{"compound": "vacancy-ordered double perovskite cesium hexabromoplatinate(1 1 0) surface", "system": "film 11.3 angstroms in thickness", "method": "DFT-PBEsol", "electron affinity (EA) [eV]": 5.0}
{"compound": "zinc-blende SiGe", "space_group": "F-43m", "system": "(110) surface, 6.0 Å film, hydrogen-capped", "method": "DFT-r2SCAN", "electron affinity (EA) [eV]": 3.1}
{"compound": "Ga4Te3S", "system": "sheet", "method": "vdW-DF-cx", "remark": "doubtful", "electron affinity (EA) [eV]": 4.3}
{"compound": "rutile hafnium oxide(1 0 0) surface", "space_group": "P4₂/mnm, No. 136", "system": "film 4.9 angstroms in thickness", "method": "DFT-PBE", "electron affinity (EA) [eV]": 3.5, "experiment": "HfO2 (phase not stated): electron affinity 2.7 eV"}
{"compound": "3C-gallium phosphide(1 1 0) surface", "system": "film 17.3 angstroms in thickness", "method": "vdW-DF-C09", "electron affinity (EA) [eV]": 4.2, "experiment": "electron affinity 3.74 eV ((110) face, photoemission ionisation energy less the band gap)"}
{"compound": "Pt1 S2 Se2 Sn1", "space_group": "C2/m, No. 12", "system": "sheet, 2-layer slab", "method": "vdW-DF2", "electron affinity (EA) [eV]": 5.4}
{"compound": "ordered Hg₀.₈Zn₀.₂Te(1 0 0) surface", "space_group": "I4̄m2, No. 119", "system": "film 9.3 angstroms in thickness", "method": "DFT (LDA)", "electron affinity (EA) [eV]": 4.4}
{"compound": "α-PbO2-type germanium dioxide(0 0 1) surface", "space_group": "Pbcn, No. 60", "system": "film 4.8 angstroms in thickness", "method": "DFT-PBE", "electron affinity (EA) [eV]": 5.0}